DFT results

1. TiGeO4 in Imm2: rigid-ion Morse (force field) volume per atom 15.7 Å³/atom
2. ordered InAl<sub>0.5</sub>Ga<sub>0.5</sub>S<sub>3</sub> in R3: GGA-PBE volume per atom 20.3 Å³/atom
3. Ag<sub>2</sub>CuAl in P3m1: GGA-PBEsol volume per atom 15.0 Å³/atom
4. hafnon (hafnium silicate): PET-OMat-S (machine-learned potential) volume per atom 11.0 Å³/atom; vs experiment: volume = 10.73 Å³/atom (diffraction)
5. SnGeSi in Cm: GGA-PBE volume per atom 26.3 Å³/atom
6. In2GaAl2P5 in R3m: r²SCAN volume per atom 22.5 Å³/atom
7. W2FeB2 in Immm: MACE-MPA-0 (machine-learned potential) volume per atom 10.5 Å³/atom
8. FeB-type TiSi in Pnma: r²SCAN volume per atom 14.7 Å³/atom
9. ordered In<sub>0.25</sub>Al<sub>0.75</sub>P<sub>0.75</sub>As<sub>0.25</sub> in Cm: GGA-PBEsol volume per atom 22.2 Å³/atom
10. LiNiAl<sub>2</sub> in Fm-3m: PET-OMat-S (machine-learned potential) volume per atom 12.7 Å³/atom
11. Pd<sub>4</sub>Se in P-42<sub>1</sub>c: GGA-PBE volume per atom 16.4 Å³/atom
12. thorium oxysulfide in P4/nmm: GGA-PBEsol volume per atom 17.3 Å³/atom; vs experiment: volume = 17.62 Å³/atom (100 K, diffraction)
13. Li in Im-3m: DFT-LDA volume per atom 19.0 Å³/atom; vs experiment: volume = 21.61 Å³/atom (293 K, diffraction)
14. InB<sub>2</sub>N<sub>3</sub> in R-3c: rev-vdW-DF2 volume per atom 11.1 Å³/atom
15. tetragonal rutile tin dioxide: GGA-PBEsol volume per atom 12.1 Å³/atom; vs experiment: volume = 11.92 Å³/atom (diffraction)
16. diaspore (HAlO<sub>2</sub>): GGA-PBEsol volume per atom 7.3 Å³/atom; vs experiment: volume = 7.38 Å³/atom (diffraction)
17. Rb<sub>2</sub>SrZnF<sub>6</sub> in P4/mmm: GGA-PBEsol volume per atom 17.5 Å³/atom
18. Al3P2As in P3m1: GGA-PBEsol volume per atom 21.3 Å³/atom
19. CdZn<sub>2</sub>Se<sub>3</sub> in P3m1: PET-OMAD-S (machine-learned potential) volume per atom 24.2 Å³/atom
20. InGaS<sub>2</sub>Te in Imm2: r²SCAN volume per atom 29.0 Å³/atom
21. NaAgBi<sub>2</sub>O<sub>6</sub> in R3: SevenNet-l3i5 (machine-learned potential) volume per atom 15.2 Å³/atom
22. ordered Ge<sub>0.5</sub>Si<sub>0.5</sub>O<sub>2</sub> in P2/c: PET-OMAD-S (machine-learned potential) volume per atom 8.4 Å³/atom
23. CdHg2Zn3Se6 in Cm: GGA-PBE volume per atom 26.8 Å³/atom
24. zinc-blende AlP in F-43m: optB88-vdW volume per atom 21.2 Å³/atom
25. tin disulfide in Pa-3: optB88-vdW volume per atom 22.4 Å³/atom
26. NaYAgIn in P4mm: GGA-PBE volume per atom 25.4 Å³/atom
27. chalcopyrite magnesium germanium phosphide: GGA-PBEsol volume per atom 21.9 Å³/atom
28. Y<sub>9</sub>Sc<sub>2</sub>InN<sub>12</sub> in C2/m: PET-OMAD-S (machine-learned potential) volume per atom 13.6 Å³/atom
29. ordered W<sub>0.5</sub>Mo<sub>0.5</sub>S<sub>2</sub> in Pmmn: SevenNet-l3i5+D3(BJ) (machine-learned potential) volume per atom 17.4 Å³/atom
30. anti-K2NiF4-type Ca<sub>4</sub>Bi<sub>2</sub>O: PBEsol+D3(BJ) volume per atom 24.7 Å³/atom
31. Na4Se5S in Cm: vdW-DF-cx volume per atom 23.9 Å³/atom
32. ordered LiFeP<sub>0.5</sub>Sb<sub>0.5</sub> in P4mm: PET-OMat-S (machine-learned potential) volume per atom 15.5 Å³/atom